Calculated properties

1. NbCrNi (space group Amm2): r2SCAN with spin–orbit coupling magnetic anisotropy constant 0.062 MJ/m³, magnetic anisotropy energy 0.016 meV per magnetic atom
2. LuNbO4 (space group P2/c), substitutional Cl impurity at the O site, site 4g at 0.25 0.07 0.59: r2SCAN with HSE06 band edges (remark: further charges may be stable) transition level below conduction band (+1/0) 0.87 eV
3. Co3Ga2Ge2 (space group Immm): r2SCAN with spin–orbit coupling magnetic anisotropy constant 0.078 MJ/m³, magnetic anisotropy energy 0.022 meV per magnetic atom
4. orthorhombic ZnTa2O6, substitutional W impurity at the Ta site, site 4c at 0 0.44 0.25: r2SCAN with HSE06 band edges emission width at 300 K (hole capture at charge 0) 0.66 eV
5. 2-MnP4: HSE06 with spin–orbit coupling undoped Seebeck coefficient with scattering by density of states (900 K) -629 μV/K
6. Ti5MnFe6 (space group Immm): r2SCAN with spin–orbit coupling magnetic anisotropy constant 0.20 MJ/m³, magnetic anisotropy energy 0.029 meV per magnetic atom, magnetic anisotropy field 0.85 T, magnetic hardness parameter 0.84, bound on the energy product 72 kJ/m³
7. Cs5N2I4 (space group P2/m): r2SCAN+rVV10 energy above hull 32 meV/atom, cohesive energy 3.11 eV/atom, density 4.19 g/cm³, formation energy with spin-orbit coupling -1.350 eV/atom
8. Sc3Zr3FeSb2 (space group P-62m): r2SCAN with spin–orbit coupling magnetic anisotropy constant -0.34 MJ/m³, magnetic anisotropy energy -0.43 meV per magnetic atom
9. monoclinic Ba2BiTaO6, substitutional La impurity at the Ba site, in the growth that favours it most: r2SCAN with HSE06 band edges (remark: The perfect crystal gains by a distortion that a defect or a carrier set off in another calculation, so it is probably unstable at 0 K, and these numbers are for the undistorted form) formation energy with Fermi level in mid gap 1.16 eV
10. Y2Ni7 (space group R-3m): r2SCAN meta-GGA net magnetic moment 0.19 μB/atom; vs observed: saturation moment per atom = 0.06244 μB (3-layer polytype, polycrystal, 5 K, magnetisation to 9 T)
11. eta-carbide Mo6Ni6C: r2SCAN meta-GGA colour CIELAB (a*) 4
12. Fe6GaAl5 (space group Cmmm): r2SCAN with spin–orbit coupling magnetic anisotropy constant 0.038 MJ/m³, magnetic anisotropy energy 0.0060 meV per magnetic atom
13. K2BaOsO5 (space group Immm): r2SCAN meta-GGA field gradient Vzz (Os) -1.58 ×10²¹ V/m², field gradient's asymmetry (Os) 0.59, quadrupole coupling size (Os) 32.8 MHz, highest NQR line (Os) 17.3 MHz
14. Mn3Rh3Pt2 (space group Cmmm): r2SCAN with spin–orbit coupling orbital moments (spins along [0.92 1 0], Pt) -0.008 μB, orbital moments (spins along c, Pt) 0.015 μB
15. PtTe2 (space group Pnma): r2SCAN+rVV10 field gradient Vzz (Pt) -5.50 ×10²¹ V/m², field gradient's asymmetry (Pt) 0.43
16. GdAu2Zn3 (space group P6/mmm), 197Au nuclear gamma resonance (NGR) spectrum: r2SCAN meta-GGA quadrupole splitting (Au) -1.29 mm/s, field gradient Vzz (Au) -12.2 ×10²¹ V/m², field gradient's asymmetry (Au) 0.00